Calculated properties

At the MACE-MPA-0+D3(BJ) (machine-learned potential) level, half-Heusler ZrPdSn shows an arithmetic mean of the Voigt and Reuss shear moduli of 47.71 GPa, an isotropic Young's modulus in the Voigt–Reuss–Hill (VRH) scheme of 127.4 GPa, a single-crystal elastic constant C11 of 183.3 GPa, a single-crystal elastic constant C12 of 101.9 GPa, a single-crystal elastic constant C44 of 53.04 GPa and a polycrystalline Poisson's ratio ν (Hill average) of 0.335.

At the PET-MAD-S 1.6 (machine-learned potential) level, monoclinic Ga3Al4PAs6 in No. 8 shows a heat of formation of -0.55 eV/atom.

According to GGA-PBEsol, cubic Rb3Sr in No. 221 has a density of states N(E) averaged over approximately EF ± 0.2 eV of 1.105 states/eV per atom and a mean Fermi speed of 4.618 10⁵ m/s.

At the GGA-PBE level, wurtzite cadmium telluride in No. 186 shows a cell volume per atom of 36.5 Å3/atom. Experiment gives CdTe (F-43m) a volume of 34.01 Å³/atom (diffraction).

At the GGA-PBEsol level, a freestanding sheet of GeSe (germanium monoselenide) shows a calculated minimum direct band gap of 0.867 eV.

According to GGA-PBEsol, tetragonal Co2NI in No. 115 has an elastic Debye temperature θD of 180.9 K.

According to GGA-PBE, monoclinic RuCo5Ni in No. 8 (-2.4% [010] uniaxial strain) has a cell volume per atom of 11.3 Å3/atom.

According to EAM (force field), Fe3CoPt4Ni4 in Pmm2 (+2% uniaxial strain along [100]) has a ΔE vs. the undeformed cell of 1.265 meV/atom and a tension-positive uniaxial stress of 1.715 GPa.